DFT results

At the vdW-DF2 level, Ca$_{2}$CuO$_{2}$F$_{2}$ (space group No. 139) shows a volume of 13.7 A^3/atom. According to r2SCAN+D3(BJ), HgF (space group I4/mmm) (at 8 GPa) has a volume of 15.8 A^3/atom. Experimentally, HgF (I4/mmm) at ambient pressure has a volume of 18.25 Å³/atom (diffraction). At the r²SCAN level, MgZn3S2Te2 (space group C2) (-1.6% uniaxial strain along [100]) shows a volume of 24.5 A^3/atom. According to HSE06, Ti$_{6}$Ga$_{2}$C (space group No. 123) has a volume of 15.0 A^3/atom.